compound & space group & case & method & remark & cell volume per atom [Å³ per atom] & expt. \\
\hline
trigonal Zn$_6$STe$_5$ & P3m1, no. 156 & biaxially strained by -3% in the (10-10) plane & Stillinger-Weber (force field) & - & 26.0 & - \\
trigonal BaSiV$_2$O$_8$ & P-3m1, no. 164 & - & DFT (PBEsol) & - & 14.1 & - \\
orthorhombic Ti$_3$VC$_4$ & Cmmm, no. 65 & - & MACE-MPA-0 (machine-learned potential) & - & 9.8 & - \\
tetragonal AgAl$_2$S$_4$ & P-42m, no. 111 & biaxially strained by +0.5% in the (001) plane & PET-OMat-S (machine-learned potential) & - & 22.6 & - \\
hexagonal Ag$_3$Sn & P6$_3$/mmc, no. 194 & - & DFT (r2SCAN) & - & 18.9 & Ag3Sn (Pmmn): volume 18.49 Å³/atom (diffraction) \\
tetragonal MgIn$_2$SiN$_4$ & I-42m, no. 121 & biaxially strained by +2.4% in the (001) plane & MACE-MPA-0+D3(BJ) (machine-learned potential) & - & 13.1 & - \\
orthorhombic Ti$_3$VN$_4$ & Cmmm, no. 65 & biaxially strained by -0.75% in the (001) plane & PET-OMAD-S (machine-learned potential) & - & 9.0 & - \\
hexagonal ZnAl$_2$B$_6$ & P6/mmm, no. 191 & - & DFT (PBEsol) & - & 8.6 & - \\
monoclinic Ba$_2$Cu$_2$Cd$_2$S$_5$ & C2/m, no. 12 & - & GAM & - & 25.1 & - \\
tetragonal Y$_4$CPb$_2$ & I4/mmm, no. 139 & - & DFT (PBEsol) & - & 25.8 & - \\
BaIrF6 & R-3m & +1.5% uniaxial strain along [11-20] & DFT (r2SCAN) & - & 14.8 & unstrained BaIrF6 (R-3): volume 14.38 Å³/atom (293 K, diffraction) \\
tetragonal TaPd$_9$Ga$_2$ & I4/mmm, no. 139 & I4/mmm atomic arrangement with 56% mixed pairs & PET-OMat-S (machine-learned potential) & - & 15.3 & - \\
rhombohedral CoAg$_6$ & R-3m, no. 166 & - & EAM (force field) & - & 16.8 & - \\
monoclinic NbSn$_2$PtTe$_7$Se & Pm, no. 6 & -1.5% axial strain in the [001] direction & DFT (PBEsol) & - & 27.9 & - \\
tetragonal chromium disilicide (CrSi$_2$) & P4/mmm, no. 123 & - & MACE-MPA-0 (machine-learned potential) & not the ground state & 13.6 & CrSi2 (P6422): volume 12.02 Å³/atom (diffraction) \\
MgSn3O4 & P4mm & at 2 GPa & rev-vdW-DF2 & - & 16.6 & - \\
monoclinic Be$_3$Zn$_2$CdSe$_3$Te$_3$ & Cm, no. 8 & - & DFT (PBEsol) & - & 23.2 & - \\
orthorhombic TiCu$_3$Al$_8$ & C222, no. 21 & - & DFT (r2SCAN) & - & 15.5 & - \\
tetragonal calcium carbide (CaC$_2$) & I4/mmm, no. 139 & under 6 GPa & PBEsol+D3(BJ) & - & 13.8 & CaC2 (P-1) at ambient pressure: volume 16.32 Å³/atom (diffraction) \\
monoclinic mercurous sulfate (Hg$_2$SO$_4$) & P2/c, no. 13 & - & r2SCAN+D3(BJ) & - & 16.6 & volume 16.61 Å³/atom (diffraction) \\
monoclinic CaHfSiO$_5$ & C2/c, no. 15 & - & MACE-MPA-0 (machine-learned potential) & - & 13.1 & - \\
tetragonal ordered Fe$_3$Sn$_{0.5}$Ge$_{0.5}$ & P4/mmm, no. 123 & - & GAM & - & 13.4 & - \\
orthorhombic Ti$_5$Ir & Cmmm, no. 65 & - & PET-OMAD-S (machine-learned potential) & - & 15.4 & - \\
rhombohedral Ta$_4$TiC$_5$ & R-3m, no. 166 & - & DFT (PBEsol) & - & 10.7 & - \\